DFT results

| Compound | Space group | System | Method | Result | measured |
|---|---|---|---|---|---|
| K₃FeO₄ | I-42m | - | r2SCAN+U | volume 20.0 Å³ per atom | K3FeO4 (Pnma): volume 17.15 Å³/atom (diffraction) |
| GdNbB₄ | P6/mmm | - | DFT (r2SCAN) | energy of formation -0.75 eV per atom | - |
| ZrCu5Sb | P4/nmm | - | DFT (r2SCAN) | volume 14.7 Å³ per atom | - |
| ThGe(PO₄)₂ | P-1 | spin-unpolarized | DFT (r2SCAN) | energy of formation -2.67 eV per atom | - |